Task: estimate the r2SCAN+rVV10 result for As2NbNi (Pnma).
Answer: volume 15.3 Å³ per atom
When As2NbNi (Pnma) is measured, the volume is 15.42 Å³/atom (diffraction).

Q: What does HSEsol give for Se3Tl2Zr (P21/m)?
A: The calculated band gap is 0.78 eV.

Task: estimate the r2SCAN result for AsRh2 (Fm-3m).
Answer: density 10.11 g/cm³, energy above competing phases -116 meV/atom, cohesive energy 5.11 eV/atom and states at Fermi level 0.34 per eV per atom

Task: estimate the r2SCAN+rVV10 result for galena (PbS) (Fm-3m).
Answer: bulk modulus 61 GPa
As measured, it has a bulk modulus of 62.2 GPa (galena, single crystal, 298 K, from single-crystal elastic constants).

Q: What does r2SCAN+rVV10 give for the (101) surface of Cu7S4 (Pnma)?
A: The work function is 5.26 eV.

Task: estimate the PBEsol+DMFT at 600 K result for GeNTi3 (Cmcm).
Answer: magnetic ions' share of the states at the poorer edge of the gap by DMFT, taken as 0 if there is no gap or a wide band sets it 0.00 %

Task: estimate the r2SCAN+rVV10 result for the (0001) surface of CuIY (P-3m1).
Answer: surface energy 0.12 J/m²

Q: What does r2SCAN give for ferrous tantalate (P42/mnm)?
A: The bulk modulus is 206 GPa.

Task: estimate the r2SCAN result for MgAl (I41/amd).
Answer: volume 18.9 Å³ per atom

Task: estimate the r2SCAN result for NaV3O7 (Pnma).
Answer: calculated band gap 0.00 eV

Task: estimate the r2SCAN result for the (041) surface of B4HoMo (Pbam).
Answer: surface energy 2.53 J/m²

Task: estimate the r2SCAN result for BCSc (P63/mmc).
Answer: volume 8.9 Å³ per atom

Task: estimate the r2SCAN result for the (103) surface of CMo2Si2Th (P4/mmm).
Answer: surface energy 2.01 J/m²

Task: estimate the r2SCAN result for the (100) surface of TaMnCo4 (F-43m).
Answer: work function 4.27 eV

Q: What does AFQMC on cohesion (with the RPA's size correction) give for cubic perovskite Cl3RbSr?
A: The cohesive energy by AFQMC is 3.871 eV per atom and the share of the cohesive energy that comes from correlation is 21 %.

Q: What does r2SCAN give for Ge3Mg2O8 (C2/m)?
A: The net moment is 0.00 μB per atom.